Formula; Symmetry; Case; experimental value; Theory; Remark; Result
α-quartz GeO2; P3121; neutral Cu interstitial, 27-atom cell; undoped GeO2 (hexagonal, quartz type, P3121): band gap 6.6 eV; revPBE; -; "theoretical widest gap near the Fermi level 1.008 eV; theoretical gap between filled and empty levels 0.000 eV"
Ga2PAs; R3m; In substituting for Ga (next to 4 As), 1 in 16; undoped GaP0.5As0.5 (alloy, F-43m): band gap 2.05 eV; PBE; -; "theoretical widest gap near the Fermi level 0.502 eV; theoretical gap between filled and empty levels 0.502 eV"
SiC; No. 119; neutral O_i center, under +1% of biaxial strain in the (001) plane, 32-atom cell; undoped SiC (4H, P63mc): band gap 3.26 eV (indirect); PBE0@PBE; -; "theoretical widest gap near the Fermi level 2.651 eV; theoretical gap between filled and empty levels 2.651 eV"
GaAlO3; No. 155; -; GaAlO3 (alloy, R-3c): band gap 6.45 eV (film, XPS energy-loss onset); PBEsol; -; "theoretical widest gap near the Fermi level 3.719 eV; theoretical gap between filled and empty levels 3.719 eV"
Ga3AlP4; P3m1; neutral P vacancy (site 2 of 4), 32-atom cell; -; PBE; -; "theoretical widest gap near the Fermi level 0.413 eV; theoretical gap between filled and empty levels 0.000 eV"
BaSrTi2O6; P4/mmm; -; Ba0.5Sr0.5TiO3 (alloy, Pm-3m): optical gap 3.05 eV (film, spin-coated at 5500 rpm on Si, annealed at 850 C, Tauc plot from reflectance); PBE; -; "theoretical widest gap near the Fermi level 1.794 eV; theoretical gap between filled and empty levels 1.794 eV"
InGa3Al2N6; No. 8; neutral Al_Ga center (site 1 of 3), 36-atom cell; -; PBE; -; "theoretical widest gap near the Fermi level 1.760 eV; theoretical gap between filled and empty levels 1.760 eV"
GaAl2P2As; No. 156; Hg_Al center (next to 3 As and 1 P), 1 in 8; -; HSE06; -; "theoretical widest gap near the Fermi level 1.411 eV; theoretical gap between filled and empty levels 0.000 eV"
SnSi5; No. 8; Sb_Sn center, 1 in 5; -; LAK; -; "theoretical widest gap near the Fermi level 0.823 eV; theoretical gap between filled and empty levels 0.000 eV"
AlGa2N3; No. 36; O_N center (next to 2 Al and 2 Ga), 16.7% O; AlGa2N3 (alloy, P63mc): band gap 4.09 eV (film, photoluminescence peak); HSEsol; -; "theoretical widest gap near the Fermi level 2.618 eV; theoretical gap between filled and empty levels 0.000 eV"
BAl3N4; No. 215; Co_B center, 1 in 4; -; HSEsol; doubtful; "theoretical widest gap near the Fermi level 1.369 eV; net spin moment of the cell 4 μB"
ZnGeCS; I212121; -; -; PBE0@PBE; -; "theoretical widest gap near the Fermi level 1.847 eV; theoretical gap between filled and empty levels 1.847 eV"
LaLuO2S; No. 156; Ca_La center, under +1.5% of biaxial strain in the (0001) plane (on the ordered crystal's own axes), 1 in 7; -; HSEsol; -; "theoretical widest gap near the Fermi level 3.046 eV; theoretical gap between filled and empty levels 0.000 eV; net spin moment of the cell 1 μB; largest spin moment on one atom 0.246 μB"
SrMg2As2; No. 164; In_Mg center, under -3% of biaxial strain in the (0001) plane (on the ordered crystal's own axes), 8.33% In; -; HSE06; -; "theoretical widest gap near the Fermi level 1.617 eV; theoretical gap between filled and empty levels 0.000 eV"
Pb3S2Se; No. 164; -; -; PBE; -; "theoretical widest gap near the Fermi level 0.256 eV; theoretical gap between filled and empty levels 0.256 eV"
InGaAl2N4; No. 8; -; -; B3LYP+D4; -; "theoretical widest gap near the Fermi level 3.449 eV; theoretical gap between filled and empty levels 3.449 eV"
Cd3SSe2; No. 156; -; -; HSE06@PBE; -; "theoretical widest gap near the Fermi level 1.490 eV; theoretical gap between filled and empty levels 1.490 eV"
Cu3VSe4; No. 215; -; -; r2SCAN; -; "theoretical widest gap near the Fermi level 0.995 eV; theoretical gap between filled and empty levels 0.995 eV"
GeSi4C5; I-4; Sb substituting for Ge, 1 in 4; -; rSCAN; -; "theoretical widest gap near the Fermi level 1.790 eV; theoretical gap between filled and empty levels 0.000 eV"
cuprite (Cu2O); -; -; band gap 2.17 eV (0 K); PBE0; -; "theoretical widest gap near the Fermi level 2.808 eV; theoretical gap between filled and empty levels 2.808 eV"
MgNiO2; No. 166; neutral V_Ni center, 28-atom cell; -; HSE06; -; "theoretical widest gap near the Fermi level 3.902 eV; theoretical gap between filled and empty levels 0.000 eV; net spin moment of the cell 10 μB; largest spin moment on one atom 1.592 μB"
In2Ga2Se3Te; No. 156; S_Se center (site 1 of 3), 1 in 12; -; HSE06@PBE; -; "theoretical widest gap near the Fermi level 0.788 eV; theoretical gap between filled and empty levels 0.788 eV"
MoSe2; -; nanosheet; -; HSE06; -; "theoretical widest gap near the Fermi level 2.137 eV; theoretical gap between filled and empty levels 2.137 eV"
Sb2STe2; No. 160; -; -; SCAN; -; "theoretical widest gap near the Fermi level 0.453 eV; theoretical gap between filled and empty levels 0.453 eV"
ScSb3Se2Te4; No. 8; -; -; LDA; -; "theoretical widest gap near the Fermi level 0.310 eV; theoretical gap between filled and empty levels 0.310 eV"
ordered Hf0.75Zr0.25O2; No. 25; -; -; PBE0; -; "theoretical widest gap near the Fermi level 6.875 eV; theoretical gap between filled and empty levels 6.875 eV"
orthorhombic BiSbSe3; -; Sn_Bi center, 25% Sn; -; PBE+D3(BJ); -; "theoretical widest gap near the Fermi level 0.513 eV; theoretical gap between filled and empty levels 0.000 eV"
GeSi2O6; No. 5; -; -; HSE06; -; "theoretical widest gap near the Fermi level 6.514 eV; theoretical gap between filled and empty levels 6.514 eV"
Cu2CoSnS4; I-42m; -; -; HSE06; -; "theoretical widest gap near the Fermi level 1.106 eV; theoretical gap between filled and empty levels 1.106 eV; largest spin moment on one atom 2.344 μB"
K2GeAs2; No. 72; Se_As center, 25% Se; -; AM05; -; "theoretical widest gap near the Fermi level 0.795 eV; theoretical gap between filled and empty levels 0.000 eV"
ordered Hf0.5Zr0.5O2; No. 65; neutral V_O center (next to 2 Hf and 1 Zr), 24-atom cell; -; mBJ; -; "theoretical widest gap near the Fermi level 2.559 eV; theoretical gap between filled and empty levels 1.691 eV"
SiO2; No. 5; -; SiO2 (phase not stated): band gap 8.8 eV; HSE06; -; "theoretical widest gap near the Fermi level 7.524 eV; theoretical gap between filled and empty levels 7.524 eV"